DFT-PBEsol run on FeIr6Au (P4/mmm) finished: calculated band gap = 0.00 eV
GW (G0W0 from PBEsol) run on B20 RuSi (remark: doubtful: the step to a band edge, which was taken from another method's bands, may not hold here) finished: calculated band gap = 0.33 eV [observed: band gap = 0.31 eV (activated resistivity)]
DFT-PBE run on TaIr3O8 (Cmmm), -0.75% uniaxial strain along [001] finished: calculated band gap = 0.00 eV
TPSS run on NbSi7C8 (Cm) finished: calculated band gap = 0.00 eV
PBE+D3 run on InGaP2 (P3m1) finished: calculated band gap = 0.76 eV [observed: Ga0.5In0.5P (alloy, F-43m): band gap = 1.98 eV]
HSE06@PBE run on ZrHfO4 (P-4m2), under biaxial strain of +2% in the (001) plane finished: calculated band gap = 5.89 eV
DFT (LDA) run on Hf2TiS6, nanosheet finished: calculated band gap = 0.44 eV
PBE0 run on RbNaH2O2 (Pm), under biaxial strain of +1% in the (001) plane finished: calculated band gap = 4.86 eV
HSE06@PBE run on InGaAlSb3 (Imm2) finished: calculated band gap = 0.84 eV
DFT (LDA) run on TaIrSi (Pnma) finished: calculated band gap = 0.00 eV
DFT-HSE06 run on cubic K2SnCl6 (Fm-3m), under biaxial strain of +2.25% in the (001) plane finished: calculated band gap = 3.76 eV
DFT-PBEsol run on ScBi2AlO6 (R3), under biaxial strain of +1% in the (0001) plane finished: calculated band gap = 2.88 eV
DFT-PBEsol run on CO2 (Ima2) finished: calculated band gap = 7.01 eV
DFT-PBE run on t-HfO2, under 8 GPa finished: calculated band gap = 4.59 eV [observed: HfO2 (phase not stated) at ambient pressure: band gap = 5.9 eV]
PBE+D3(BJ) run on TiSiS2 (Pmm2), ε = +1.5% along [100], all other strain components zero finished: calculated band gap = 0.00 eV
GW (G0W0 from PBEsol) run on zinc-blende AlP (F-43m), under biaxial strain of +2.25% in the (001) plane finished: calculated band gap = 2.06 eV [observed: unstrained AlP (F-43m): band gap = 2.52 eV]
DFT-PBE run on ZnSnAs2 (R3m) finished: calculated band gap = 0.00 eV [observed: ZnSnAs2 (I-42d): band gap = 0.73 eV]
HSE06@PBE run on InGaSSe (P-3m1) finished: calculated band gap = 1.35 eV
HSE06@PBE run on WMoO6 (Cmm2), +1.5% uniaxial strain along [010] finished: calculated band gap = 2.94 eV
DFT-PBE run on Cd4S2SeTe (I-4m2) finished: calculated band gap = 0.00 eV
HSE06@PBE run on CdF2 (P4_2/mnm), under 2.5 GPa finished: calculated band gap = 4.82 eV [observed: CdF2 (Fm-3m) at ambient pressure: band gap = 8.0 eV (approximate value)]
HSE06@PBE run on rock-salt LiBr (Fm-3m) finished: calculated band gap = 6.16 eV [observed: band gap = 7.6 eV (NaCl structure)]
HSE06@PBE run on Y2Cl3 (C2/m) finished: calculated band gap = 1.26 eV [observed: optical gap = 1.14 eV (at room temperature, from optical reflectance, on a pressed powder)]
DFT-PBE run on LiW2O4 (Fd-3m), under 9 GPa finished: calculated band gap = 0.00 eV